formula  space group  system  functional  result  measured
Ca3Sb  I4/mmm  -  DFT-r2SCAN  net moment 0.0 μB/atom  -
CoY  I4_1/amd  -  DFT-r2SCAN  lead of the lowest order, collinear or not, over parallel spins 71 meV per magnetic atom  -
MoFe3Al8  P4/mmm  -  DFT-r2SCAN  net moment 0.0 μB/atom  -
O5PV  Cmcm  -  r2SCANh  net moment 0.0 μB/atom  -
Cu5La5O13  P4/m  -  r2SCAN+U  largest atomic moment 0.78 μB; magnetisation 0.00 T; lead of parallel spins over the best other order -91.9 meV per magnetic atom  -
(20-1)-oriented C3Mn5Mo surface  Cm  -  DFT-r2SCAN  surface energy 1.9 J/m2  -
Ga3MnO6  P-1  -  r2SCAN+U  largest atomic moment 3.28 μB; magnetisation 0.00 T; lead of parallel spins over the best other order -16 meV per magnetic atom  -
HfNiSi  Pnma  -  DFT-r2SCAN  net moment 0.0 μB/atom  -
Hg2Te  Imm2  -  r2SCAN+rVV10  density 8.95 g/cm³; energy above competing phases 53 meV/atom; cohesive energy 1.38 eV/atom; states at Fermi level 0.06 per eV per atom  -
Cr3O5  P-1  -  r2SCAN+U  shear modulus 77 GPa; Young's modulus 199 GPa  -
K2Sb2Te5Zn  P2_1/m  -  HSEsol  net moment 0.0 μB/atom  -
Co3Si  Cmcm  double counting: fixed, bands: r2scan, kelvin: 600  r2SCAN+DMFT at 600 K with a fixed double counting, paramagnetic  paramagnet's gap by DMFT 0.0 eV  Co3Si (phase not stated): band gap 0 eV (metallic, no gap)
Ga2HfTe5  P2_1/m  without spin polarization  r2SCAN+rVV10  density 6.25 g/cm³; cohesive energy 3.74 eV/atom; states at Fermi level 0.134 per eV per atom  -
Ag3O4V  Pnma  without spin polarization  DFT-r2SCAN  volume 15 Å³/atom  Ag3O4V (C2/c): volume 14.58 Å³/atom (100 K, diffraction)
FePdAl2  P4/mmm  -  DFT-r2SCAN  density 6.91 g/cm³; cohesive energy 4.57 eV/atom; states at Fermi level 0.246 per eV per atom  -
C4Nb3W  R-3m  -  DFT-r2SCAN  volume 11 Å³/atom  -
B6K2OSi2  R-3m  -  DFT-r2SCAN  volume 13 Å³/atom  -
AlAsO4Sn  P1  -  r2SCAN+rVV10  net moment 0.0 μB/atom  -
Co4GeMn2Si  P4/mmm  -  DFT-r2SCAN  net moment 1.2 μB/atom  -
BaBi3Fe5K2MnO15  Pmmn  -  DFT-r2SCAN  net moment 0.0 μB/atom  -
Pt2S5  P21/m  no spin  r2SCAN+rVV10  energy of formation -0.4 eV/atom  -
Bi2ZnZrO6  Cc  -  r2SCAN+rVV10  energy of formation -2.1 eV/atom  -
C2N3Ti8  C2/m  -  DFT-r2SCAN  net moment 0.0 μB/atom  -
Mn2N2Ra  Pnma  -  DFT-r2SCAN  volume 16 Å³/atom  -